Computed values

compound & symmetry & case & method & remark & result & lab value \\
\hline
Hg2AsBr & P3m1 & - & DFT-PBE & - & lowest Γ-point phonon frequency excluding acoustic modes (imaginary reported as negative) 10.10 cm⁻¹ & - \\
MgZn2 & C2/c & - & DFT-PBEsol & - & formation energy -0.02 eV per atom & MgZn2 (MgZn2 type (C14), P63/mmc): formation enthalpy = -32.7 kJ/mol (298 K) \\
GaNa$_{2}$ & I4/mcm & in the Na$_{2}$Au lattice & DFT-PBE & doubtful & DOS near E$_{F}$ (about ±0.2 eV) 0.451 states/eV per atom & - \\
Pt$_{3}$CrSi$_{4}$ & R3 & - & DFT-HSE06 & - & computed band-gap energy 0.00 eV & - \\
A15 IrMo$_{3}$ & - & under biaxial strain of -0.75% in the (110) plane & DFT-r2SCAN & - & volume per atom 15.3 Å³/atom & - \\
NaGe$_{5}$ & P$\bar{4}$2$_{1}$m & +2% [110] uniaxial strain & DFT-r2SCAN & doubtful & E(ε) − E(0) 3.342 meV/atom & - \\
HgZnS$_{2}$ & P$\bar{4}$m2 & - & Stillinger-Weber (force field) & - & elastic stiffness constant C$_{44}$ 19.69 GPa; VRH Poisson's ratio 0.371; speed of sound (longitudinal, polycrystalline) 4.164 km s⁻¹; transverse acoustic velocity v$_{T}$ in polycrystalline form 1.884 km s⁻¹; Θ$_{D}$ (elastic) 224.7 K & - \\
Mo$_{3}$W$_{4}$ & I4mm & - & DFT-r2SCAN & - & DOS near E$_{F}$ (about ±0.2 eV) 0.697 states/eV per atom & - \\
NiAgAl3 & P3m1 & +1.2% biaxial strain in the (0001) plane & DFT-PBE & - & DOS near E$_{F}$ (about ±0.4 eV) 0.236 states/eV per atom; E(ε) − E(0) 3.248 meV/atom; mean in-plane normal stress in the tension-positive convention 2.787 GPa & - \\
Mo$_{3}$TaS$_{8}$ & - & two-dimensional (2D) nanosheet, in the TaMo$_{3}$Se$_{8}$ lattice & PBEsol+SOC & - & DOS near E$_{F}$ (about ±0.2 eV) 0.235 states/eV per atom & - \\
Ge$_{2}$SiC & Cm & - & DFT-r2SCAN & - & lattice constant a 11.65 Å; b lattice parameter 3.568 Å; c-axis lattice parameter 6.268 Å; D$_{calc}$ 4.791 g/cm^3; mean distance to the closest neighbouring atom 2.072 Å; lattice parameter β (conventional cell) 99.44 ° & - \\
AlGaSc$_{2}$O$_{6}$ & R3 & - & DFT-PBE & - & harmonic mean of the directional hole effective masses 1.610 m_0 & - \\
AlYO3 & P3m1 & - & MACE-MPA-0 (machine-learned potential) & doubtful: it relaxed to a cell whose proportions differ from the given one's by over 8% & volume per atom 13.1 Å³/atom & AlYO3 (P63/mmc): volume = 12.34 Å³/atom (diffraction) \\
Ge$_{2}$Ga$_{2}$O$_{5}$ & P$\bar{3}$m1 & - & DFT (LDA) & - & volume per atom 11.3 Å³/atom & - \\
NbMoS2Se2 & P-6m2 & +3% biaxial strain in the (0001) plane & DFT (LDA) & - & DOS near E$_{F}$ (about ±0.2 eV) 0.523 states/eV per atom & - \\
Zn$_{2}$Cu$_{3}$Ca & Cmmm & - & PET-MAD-S 1.6 (machine-learned potential) & - & lowest Γ-point phonon frequency excluding acoustic modes (imaginary reported as negative) 105.0 cm⁻¹ & - \\
gallium antimonide & - & - & PBE+SOC & - & formation energy -0.16 eV per atom & formation enthalpy = -44 kJ/mol (zincblende, 298 K) \\
iridium & - & 10 GPa & DFT-PBEsol & - & volume per atom 13.7 Å³/atom & Ir (Fm-3m) at ambient pressure: volume = 14.15 Å³/atom (diffraction) \\
PbGeSi$_{6}$ & P3m1 & - & DFT-r2SCAN & - & computed band-gap energy 0.00 eV & - \\
Sn$_{2}$Ag$_{3}$Au$_{3}$ & P$\bar{6}$m2 & - & MACE-MPA-0 (machine-learned potential) & - & volume per atom 19.6 Å³/atom & - \\
ScInCu$_{2}$O$_{4}$ & P$\bar{3}$m1 & in the Cu$_{2}$InAlO$_{4}$ lattice & SevenNet-0 (machine-learned potential) & without LO-TO splitting & highest phonon wavenumber at q = 0 (without LO–TO splitting) 766 cm⁻¹ & - \\
NiPdGe & P3m1 & - & MACE-MPA-0 (machine-learned potential) & without LO-TO splitting & highest phonon wavenumber at q = 0 (without LO–TO splitting) 256 cm⁻¹ & - \\
boron nitride & P$\bar{6}$m2 & - & optB88-vdW & - & volume per atom 8.9 Å³/atom & BN (F-43m): volume = 5.91 Å³/atom (diffraction) \\
ZnCd$_{2}$Cl$_{6}$ & - & two-dimensional (2D) nanosheet, +2.4% in-plane biaxial strain & r²SCAN+D3(BJ) & - & ionization potential (IP) 8.24 eV & - \\
hessite (silver telluride) & - & shear strain of +4.5% between the [010] and [100] directions & DFT-r2SCAN & - & mean distance to the closest neighbouring atom 2.861 Å; minimum first-shell coordination distance d$_{min}$ of Te 2.852 Å; distance from tellurium to the furthest atom in its first coordination sphere 3.265 Å & - \\
Ni$_{4}$TlTi$_{3}$O$_{12}$ & R$\bar{3}$ & - & PBE+U & - & volume per atom 10.5 Å³/atom & - \\
Pb$_{2}$TeS & P4/mmm & 1 GPa & DFT-PBEsol & - & volume per atom 29.2 Å³/atom & - \\
Li2CuAlAs2 & R3m & at 10 GPa & PET-OMat-S (machine-learned potential) & - & volume per atom 15.1 Å³/atom & - \\
PbAsO$_{3}$ & Fm$\bar{3}$m & - & DFT-PBEsol & - & lattice constant a 7.912 Å; D$_{calc}$ 8.854 g/cm^3; mean distance to the closest neighbouring atom 2.082 Å & - \\
Ni$_{2}$CoSi$_{6}$ & P$\bar{3}$m1 & -1.2% [0001] uniaxial strain & GFN1-xTB (tight binding) & - & E(ε) − E(0) 0.879 meV/atom; stress along the uniaxial loading direction (positive for tension) -1.552 GPa & - \\
NbTaTiC$_{3}$ & I4mm & - & DFT (LDA) & - & DOS near E$_{F}$ (about ±0.2 eV) 0.320 states/eV per atom & - \\
orthorhombic ruthenium diboride & - & under biaxial strain of +0.8% in the (001) plane & MACE-MPA-0 (machine-learned potential) & without LO-TO splitting & highest phonon wavenumber at q = 0 (without LO–TO splitting) 655 cm⁻¹ & - \\